First-principles data

Task: estimate the HSE06 result for Ag2Cd2In2TeSe5 (P1) (fixed Ag2Zn2In2TeSe5 cell) (remark: doubtful: this method may have relaxed the cell to another structure than the given one).
Answer: calculated direct band gap 0.875 eV

Task: estimate the HSE06 result for Ga$_4$BAs$_3$Sb$_2$ (Cm, monoclinic).
Answer: calculated direct band gap 1.122 eV and hole effective mass (harmonic mean over directions) 0.140 mₑ

Q: What does M05-2X give for Bi$_3$Ni$_2$Fe$_2$Zr$_4$Sb (C2, monoclinic)?
A: The calculated direct band gap is 3.171 eV.

Q: What does HSE06 give for Ba4PBiO (I4mm) (+2.25% shear strain between [100] and [001])?
A: The calculated direct band gap is 1.120 eV, the E$_{strained}$ − E$_{unstrained}$ is 0.930 meV atom⁻¹ and the shear stress component is 0.378 GPa.

Task: estimate the HSE06@PBE result for NaCl (Cmcm, orthorhombic).
Answer: calculated direct band gap 6.008 eV
When NaCl (rock-salt, Fm-3m) is measured, the band gap is 8.5 eV (approximate).

Task: estimate the r2SCAN+rVV10 result for Cu2CdTiS2Se2 (Fmm2) (on the lattice of Cu2ZnTiS2Se2).
Answer: calculated direct band gap 0.911 eV

Q: What does DD-r2SCANH give for AuLiCs$_2$F$_6$ (I4/mmm, tetragonal) (under +2.25% shear between [110] and [001])?
A: The calculated direct band gap is 6.328 eV.

Q: What does HSEsol give for In$_2$RaBr$_6$ (R3, rhombohedral)?
A: The calculated direct band gap is 3.407 eV.

Task: estimate the r2SCAN result for GaLa$_3$Sc$_4$O$_{12}$ (P-1, triclinic).
Answer: calculated direct band gap 3.751 eV

Task: estimate the HSE06 result for ordered Si$_{0.5}$Ge$_{0.25}$Sn$_{0.25}$ (R3m, rhombohedral).
Answer: calculated direct band gap 0.556 eV

Q: What does PBEsol+D3(BJ) give for ordered Mg$_{0.5}$Zn$_{0.5}$Se (R3m, rhombohedral) (under biaxial strain of -3.6% in the (0001) plane, other dimensions fixed)?
A: The calculated direct band gap is 1.746 eV.

Q: What does HSE06 give for SrBa$_2$SO$_6$ (Fm-3m, cubic) (3 GPa)?
A: The calculated direct band gap is 5.651 eV.

Task: estimate the optPBE-vdW result for 1T-SnS$_2$ (-1% [1-100] uniaxial strain).
Answer: calculated direct band gap 1.713 eV
In the lab, unstrained SnS2 (CdI2 type, P-3m1) shows a smallest direct gap of 2.88 eV (single crystal, forbidden direct transitions, optical absorption).

Task: estimate the HSE12s result for ZnPbCdMgSe$_4$ (I-4, tetragonal) (uniaxial [110] strain of +2%, laterally clamped).
Answer: calculated direct band gap 2.804 eV

Q: What does PBE0-1/3 give for ordered AlP$_{0.5}$As$_{0.25}$Sb$_{0.25}$ (Pmm2, orthorhombic) (1 GPa)?
A: The calculated direct band gap is 2.447 eV.

Task: estimate the HSE06 result for Ag$_2$MgSiS$_4$ (I-42m, tetragonal) (lattice parameters set to MgAg$_2$GeS$_4$ values).
Answer: calculated direct band gap 2.642 eV

Q: What does HSE06 give for ordered Rb$_{0.5}$Cs$_{0.25}$K$_{0.25}$AgSe (C2/m, monoclinic)?
A: The calculated direct band gap is 1.048 eV.

Q: What does TASK give for NbBiBa$_2$O$_6$ (C2/m, monoclinic) (-0.8% [001] uniaxial strain)?
A: The calculated direct band gap is 2.802 eV.
Experiment gives NbBiBa2O6 (double perovskite, R-3) a smallest direct gap of 3.24 eV (film, UV-vis transmission and reflection).

Task: estimate the mBJ result for Mg$_2$SrS$_3$ (P-3m1, trigonal) (lattice parameters set to CaMg$_2$S$_3$ values).
Answer: calculated direct band gap 4.043 eV

Task: estimate the SCAN result for SiO$_2$ (C222$_1$, orthorhombic) (2 GPa).
Answer: calculated direct band gap 6.393 eV
In the lab, SiO2 (P42/mnm) at ambient pressure shows an optical gap of 8.75 eV (single crystal, 290 K, optical absorption threshold).

Task: estimate the HSE06 result for Sn$_2$CaK$_2$S$_4$ (C2/m, monoclinic) ((100) in-plane biaxial strain of +2.4%).
Answer: calculated direct band gap 1.651 eV

Task: estimate the LDA result for AlB$_2$N$_3$ (P-4m2, tetragonal).
Answer: calculated direct band gap 3.272 eV

Q: What does r2SCAN+D3(BJ) give for Ca2Al2O5 (Ima2)?
A: The calculated direct band gap is 4.390 eV.

Task: estimate the HSE06 result for TaScO$_4$ (C2/c, monoclinic).
Answer: calculated direct band gap 5.601 eV